Simulation summary

crystal	space group	case	functional	calculated band gap Eg [eV]	lab value
ordered AlP0.75As0.25	R3m	(11-20) face, thickness t = 5.9 Å	DFT-PBE	0.4	-
alpha-cristobalite-like CO2	P41212	(100) surface, 8.1 Å film	HSE06@PBE	6.9	-
scandium niobate	I41/a	-	DFT (r2SCAN)	3.8	ScNbO4 (P2/c): optical gap 4.8 eV (from a fit with excitons, not a Tauc plot, at room temperature, by diffuse reflectance, on a powder)
LiH	Fm-3m	(110) surface, 9.9 Å film	DFT-PBE	3.0	-
CaPbTi2O5S	Amm2	-	HSEsol	2.9	-
SnGeSSe	R3m	(11-20) surface, 8.0 Å film	HSE06@PBE	1.2	-
sodium bismuth sulfide	R-3m	(11-20) face, thickness t = 4.0 Å	HSE06@PBE	3.1	NaBiS2 (alloy, Fm-3m): band gap 1.4 eV (nanostructure, optical absorption)
LiAl3	-	slab cut parallel to the (100) plane, thickness: approx. 10 Å	DFT (r2SCAN)	0.0	-